tetragonal MnFeAs (P4/nmm): calculated and measured properties

Volume: calculated: r2SCAN meta-GGA 14.63 Å³/atom; r2SCAN+rVV10 14.44 Å³/atom | measured: 14.00 Å³/atom (diffraction)